First-principles data

TaVO5 (tantalum vanadium oxide) (P2_1/m), +2.4% shear strain between [100] and [010]; PBE+D3(BJ) (remark: doubtful: the cell may not be fully relaxed); electron effective mass m*: 1.70 m₀
InGa5N6 (P3m1); PBEsol; lattice parameter along the a axis: 3.236 Å; c-axis lattice parameter: 15.90 Å; ρ: 6.305 g/cm3; mean nearest-neighbour (NN) spacing: 1.958 Å
NbW3S8 (P-6m2); GFN1-xTB (tight binding) (remark: without LO-TO splitting); highest phonon wavenumber at q = 0 (without LO–TO splitting): 446 cm⁻¹
InGa2PAs2 (P3m1), -3.6% uniaxial strain along [1-100], other dimensions held; CHGNet 0.3.0 (machine-learned potential); strain energy E_s: 6.683 meV per atom; uniaxial stress σ (positive in tension): -2.529 GPa
Ge3SiC (R3m), -2% uniaxial strain along [0001]; PET-OMat-S (machine-learned potential); strain energy E_s: 4.273 meV per atom; uniaxial stress σ (positive in tension): -3.691 GPa
BAl5N5P (P3m1); PBEsol (remark: doubtful); electron effective mass m*: 0.64 m₀
Eu2Co12Si7 (P-6); PBE+U; E_f: -0.4 eV/atom
PtNi2 intermetallic (Immm); PET-OMat-S (machine-learned potential); mean atomic volume: 13 Å^3/atom
Zn4SSe2Te (P3m1); PBEsol; mean atomic volume: 23 Å^3/atom
Ni3Si (Pm-3m); PBEsol (remark: without LO-TO splitting); highest phonon wavenumber at q = 0 (without LO–TO splitting): 339 cm⁻¹
MgAuAl intermetallic (F-43m), on the lattice of LuAuAl; PBE (remark: without LO-TO splitting); highest phonon wavenumber at q = 0 (without LO–TO splitting): 195 cm⁻¹
Mo3WS8 (molybdenum tungsten sulfide) (Pmm2), -0.8% biaxial strain in the (010) plane; CHGNet 0.3.0+D3(BJ) (machine-learned potential); strain energy E_s: 1.632 meV per atom; ⟨σ_∥⟩ (tension positive): -1.833 GPa
ScAlO3 (scandium aluminum oxide) (C2/m), +0.75% biaxial strain in the (001) plane; PET-OMat-S (machine-learned potential); mean atomic volume: 11 Å^3/atom; vs experiment: unstrained ScAlO3 (Pnma): volume = 9.30 Å³/atom (293 K, diffraction)
beta-GaSe, +0.8% biaxial strain in the (0001) plane; PBE+D3(BJ) (remark: without LO-TO splitting); highest phonon wavenumber at q = 0 (without LO–TO splitting): 300 cm⁻¹; vs experiment: unstrained GaSe (hexagonal layered (beta), P63/mmc): highest zone-centre phonon = 306.4 cm⁻¹ (single crystal, Raman scattering)
MoCo3 (Pm-3m); PBE; calculated E_g: 0.0 eV
cubic Co3O4; PBEsol (remark: not the ground state); ρ: 6.286 g/cm3; mean nearest-neighbour (NN) spacing: 1.901 Å; lattice parameter along the a axis: 7.984 Å; average first-shell bond length around the Co site: 1.902 Å; vs experiment: density = 6.11 g/cm³ (spinel, X-ray density), a = 8.084 Å (cubic spinel, powder XRD)
Ho2Ni17C3 (holmium nickel carbide) (R-3m); PBE; E_f: -0.1 eV/atom
InGa2Bi3 intermetallic (I-4m2), +2% biaxial strain in the (001) plane; PET-OMAD-S (machine-learned potential); mean atomic volume: 34 Å^3/atom
RuPd2Ni3Si3 (ruthenium palladium nickel silicide) (Amm2); PBEsol; mean atomic volume: 12 Å^3/atom
InGaAlN3 (indium gallium aluminum nitride) (Cmc2_1), +1.5% biaxial strain in the (010) plane, other dimensions held; CHGNet 0.3.0 (machine-learned potential); strain energy E_s: 5.784 meV per atom; ⟨σ_∥⟩ (tension positive): 4.806 GPa
ZnAl2 intermetallic (P-3m1); PBE; density of states within about 0.2 eV of the Fermi energy: 0.353 states/eV per atom; mean Fermi speed: 12.80 10⁵ m/s
MgSi2 (R-3m), +0.8% uniaxial strain along [0001]; CHGNet 0.3.0 (machine-learned potential); mean atomic volume: 20 Å^3/atom
hexagonal close-packed Ni; revPBE (remark: doubtful); mean Fermi speed: 1.915 10⁵ m/s
FeSi (iron silicide) (F-43m); AM05; total magnetic moment per atom: 0.5 Bohr magnetons per atom; vs experiment: FeSi (phase not stated): saturation moment per atom = 0.1 μB (5 K, disordered alloy, per Fe atom, magnetisation measurements)
2H-ScCuO2, -0.8% biaxial strain in the (0001) plane; PBEsol; calculated direct gap E_g,dir: 2.315 eV; vs experiment: unstrained ScCuO2 (3-layer polytype, R-3m): optical gap = 3.88 eV (powder, UV-vis absorption spectra)
KF (potassium fluoride) (Fm-3m), +0.8% biaxial strain in the (001) plane; MACE-MPA-0 (machine-learned potential) (remark: without LO-TO splitting); highest phonon wavenumber at q = 0 (without LO–TO splitting): 171 cm⁻¹; vs experiment: unstrained KF (Fm-3m): highest zone-centre phonon = 185.8 cm⁻¹
SnHfSiO6 (P2), +2% uniaxial strain along [010]; PBE (remark: doubtful: it includes the strain energy of another functional's geometry); strain energy E_s: 0.245 meV per atom
CuFe7C2 (copper iron carbide) (P4/mmm), -1% biaxial strain in the (001) plane; LDA (remark: doubtful); density of states at the Fermi level: 0.579 states/eV per atom; strain energy E_s: 3.770 meV per atom
In2GaPAs2 (Cm), +2% biaxial strain in the (001) plane, other dimensions held; PBEsol (remark: without LO-TO splitting); highest phonon wavenumber at q = 0 (without LO–TO splitting): 319 cm⁻¹
PbGePBr (Pmn2_1), +2% biaxial strain in the (010) plane; rev-vdW-DF2; maximum distance from P to its first-shell neighbors: 2.477 Å; ε_⊥ (normal to the (010) plane): -1.391 %
Mg2GeO4 (P-3m1), +1.6% uniaxial strain along [11-20]; r²SCAN; lattice parameter along the a axis: 5.979 Å; c-axis lattice parameter: 4.931 Å; ρ: 3.986 g/cm3; mean nearest-neighbour (NN) spacing: 1.849 Å; distance from oxygen to the closest atom in its first coordination shell: 1.737 Å; maximum distance from O to its first-shell neighbors: 1.784 Å; vs experiment: unstrained Mg2GeO4 (olivine, Pnma): density = 4.04 g/cm³
InAl2As3 (indium aluminum arsenide) (Imm2); PBE; arithmetic mean of the Voigt and Reuss shear moduli: 34.48 GPa; isotropic Young's modulus in the Voigt–Reuss–Hill (VRH) scheme: 86.95 GPa